First-principles data

AsGa3P2(0 1 0) surface (Imm2, orthorhombic), 17.5 Å thick film by PET-MAD-S 1.6+D3(BJ) (machine-learned potential) -> specific surface energy 1.03 J/m2
BaAgCuO2 (C2/c) by DFT (PBE) -> lattice constant a 8.356 Å, b lattice parameter 8.341 Å, density 6.254 g/cc, avg. NN distance rNN 2.041 Å, β (conventional cell) 127.1 degrees, average distance from Ag to its 2 nearest neighbors 2.111 Å
CoCu4 (C2/m, monoclinic) by WC -> net magnetization 0.29 μB per atom
YNbO4 (P2/c), (001) surface, 10.6 Å film by PBE0@PBE -> calculated band gap 6.20 eV; vs experimental value: bulk YNbO4 (C2/c): band gap 4.4 eV (transmittance)
hexagonal Si3V5, Mo incorporated on the vanadium sublattice (8-fold site), substituted fraction x = 1/20 by PET-OMat-S (machine-learned potential) -> substitution energy E_sub 0.67 eV
chalcopyrite As2GeMg by r2SCAN meta-GGA -> arithmetic mean of the Voigt and Reuss shear moduli 29.48 GPa, E_Hill 76.04 GPa, C11 92.69 GPa, C12 44.32 GPa, C13 48.81 GPa, C33 74.79 GPa
HgSr (R-3m, rhombohedral) by PBEsol+D3(BJ) -> cell volume per atom 28.5 Å^3/atom; vs experimental value: HgSr (Pm-3m): volume 30.93 Å³/atom (diffraction)
Al2NiTa(1 0 0) surface (I-4m2, tetragonal), 5.6 Å thick film by DFT-LDA -> electron work function 4.55 eV